Calculated properties

(112̄0) rhombohedral ordered Sc₀.₅Al₀.₅N surface in R3m, film thickness 9.7 Å by vdW-DF-cx → computed bandgap 2.11 eV
(010) monoclinic InSbTe₃ surface in Cc, film thickness 12.2 Å by PBE → electron affinity 4.21 eV
HfO2 in P42/nmc, (100) surface, 12.6 Å film by SevenNet-l3i5 (machine-learned potential) → surface energy per unit area 1.23 J/m^2
MoSeTe in Pm, sheet, 1 layer by rev-vdW-DF2 (remark: doubtful) → electron affinity 4.97 eV
monoclinic NbTaO₅ in P2₁/m, neutral vacancy on the tantalum sublattice, 28-atom cell, chemical potentials of the pure elements by PBE → defect formation enthalpy ΔH_f 17.17 eV
(010) monoclinic Ga₃InP₂As₂ surface in Cm, film thickness 10.0 Å by SevenNet-l3i5 (machine-learned potential) → surface energy per unit area 0.58 J/m^2
monoclinic PtSn₂S₃Se₃ in Cm, two-dimensional structure, 2L by optB86b-vdW (remark: doubtful) → electron affinity 4.95 eV
YInO3 in R3c, Ce substituting for In, 12.5% Ce by RPBE (remark: doubtful: the moment doesn't fit the electron count, so bands are partly filled on this k-mesh) → total magnetization of the cell 0.600 μB, largest atomic spin magnetic moment 0.565 μB
trigonal Ga₃InSe₃S in P3m1, neutral sulfur antisite on the selenium site (site 1 of 3), periodic cell with 32 atoms by rVV10 → computed max. energy gap near E_F 0.595 eV, computed HOMO-LUMO gap 0.595 eV
GaSe, neutral Se vacancy in a sheet, 36-atom cell, Se-rich by PBEsol → defect formation enthalpy ΔH_f 2.72 eV
(112̄0) rhombohedral ordered Ge₀.₂₅Si₀.₇₅ surface in R3m, hydrogen-terminated film, 7.8 Å thick by HSE06 → computed bandgap 1.87 eV
GeSiO4 in F222 by PBEsol → highest zone-center phonon frequency of the computed cell 876.1 cm-1
lonsdaleite Ge by PET-OMAD-S (machine-learned potential) → average volume per atom 22.8 Å³ per atom; vs observed: Ge (Fd-3m): volume = 22.63 Å³/atom (diffraction)
(001) orthorhombic PdCo₂ surface in Immm, film thickness 4.0 Å by PET-OMat-S (machine-learned potential) → surface energy per unit area 2.48 J/m^2
cubic LaB₆ in Pm3̄m, zirconium at the lanthanum position, 1 out of 4 by AM05 (remark: doubtful: it includes the strain energy of another functional's geometry) → substitution energy 3.14 eV
InGaSe2 in P63mc, sheet, 4 layers by LDA (remark: doubtful) → electron affinity 4.77 eV